Compound & Symmetry & System & Method & Remark & Calculated E$_{g}$^dir [eV] & measured \\
\hline
Sr2CdBi2 & Cmc21 & on the lattice of Sr2MgBi2 & HSE06 & - & 0.443 & - \\
wurtzite BeO & P63mc & -2.25% uniaxial strain along [0001], other dimensions held & B3PW91 & - & 10.01 & unstrained BeO (wurtzite, P63mc): band gap 10.6 eV \\
w-boron nitride & P6$_{3}$mc & -1.2% uniaxial strain parallel to [11$\bar{2}$0] & HSE06 & - & 9.960 & BN (hexagonal (h-BN), P63/mmc): smallest direct gap 6.4 eV (film, 300 K, photocurrent spectroscopy) \\
MgGeP$_{2}$ (magnesium germanium phosphide) & P$\bar{4}$m2 & - & HSE06 & - & 1.060 & MgGeP2 (sphalerite, F-43m): band gap 2.0 eV \\
VF$_{5}$ (vanadium pentafluoride) & P4/n & under 6 GPa pressure & GW (G0W0@PBEsol) & - & 7.083 & - \\
Ga$_{2}$AsSb & P3m1 & - & r2SCAN0 & - & 0.972 & GaAs0.5Sb0.5 (alloy, F-43m): band gap 0.81 eV \\
H2HgNCl & Pmma & -0.5% uniaxial strain along [010] & DD-r2SCANH & - & 5.086 & - \\
GaAlAsSb & R3m & biaxially strained by -2% in the (0001) plane & HSE06 & - & 0.298 & - \\
HfZr$_{2}$PbO$_{8}$ & I$\bar{4}$2m & under 2.5 GPa pressure & r2SCAN+rVV10 & - & 2.736 & - \\
BaSrSn & F-43m & - & MS-PBEl & - & 0.500 & - \\
ZnN$_{2}$ & C2/m & at the lattice parameters of HgN$_{2}$ & AM05 & doubtful: the gap is so narrow that the bands may be crossed or inverted & 0.671 & - \\
Zn$_{4}$S$_{3}$Te & R3m & -4.5% uniaxial strain parallel to [0001] & PBEsol & - & 0.441 & - \\
AlBN$_{2}$ & Pm & biaxially strained by -0.75% in the (100) plane & HSE06 & - & 4.427 & - \\
CsAlTe2 & C2 & - & HSE06 & - & 3.103 & - \\
As$_{4}$Se$_{5}$ & P2$_{1}$/m & under 3 GPa pressure & rVV10 & - & 0.775 & - \\
BaSrCu$_{2}$S$_{2}$F$_{2}$ & P4mm & strained +1.2% in shear between [110] and [001] & DD-r2SCANH & - & 3.485 & - \\